Computed values

With DFT-PBEsol, we obtain for TiWSi2 (space group Pmn21) an atomic volume of 14 Å3/atom.
With DFT-HSE06, we obtain for trigonal AlBGa2P4 (space group P3m1) (-1.5% isotropic strain within the (10-10) plane) an atomic volume of 18 Å3/atom.
With r2SCAN+D3(BJ), we obtain for orthorhombic CsH2P (space group Amm2) an atomic volume of 22 Å3/atom.
Calculations on hexagonal AgGa6Pt (space group P-6m2) with PET-OMAD-S (machine-learned potential) (remark: doubtful: it relaxed to a cell whose proportions differ from the given one's by over 8%) yield an atomic volume of 17 Å3/atom.
With DFT (LDA), we obtain for chalcopyrite AgAlS2 (space group I-42d) an atomic volume of 20 Å3/atom. Experimentally, it has a volume of 20.80 Å³/atom (diffraction).
Calculations on cubic GeMnRhTi (space group F-43m) (+0.8% isotropic strain within the (001) plane) with DFT-HSE06 yield an atomic volume of 13 Å3/atom.
With PET-OMAD-S+D3(BJ) (machine-learned potential), we obtain for triclinic S3Se5 (space group P1) an atomic volume of 23 Å3/atom.
Calculations on orthorhombic Lu3O4ScSe3 (space group Amm2) with DFT-r2SCAN yield an atomic volume of 17 Å3/atom.